First-principles data

| Compound | Symmetry | Functional | Result | expt. |
|---|---|---|---|---|
| tetragonal PtAg2BaSi | I4mm | PET-OMAD-S (machine-learned potential) | elastic constant C44 38.51 GPa; Poisson's ratio (Hill average) 0.337; longitudinal speed of sound in a polycrystal 3.637 km/s; transverse speed of sound in a polycrystal 1.802 km/s; elastic Debye temperature 217.6 K | - |
| trigonal Be4Mg2S3Se3 | P3m1 | DFT (r2SCAN) | volume 18.5 Å³ per atom | - |
| trigonal Ta2SrBa3O9 | P-3m1 | MACE-MPA-0 (machine-learned potential) | volume 16.1 Å³ per atom | Ta2SrBa3O9 (P63/mmc): volume = 16.34 Å³/atom (diffraction) |
| Y2CoAl3 | Cm | hybrid DFT (HSE06) | energy of formation -0.37 eV per atom | - |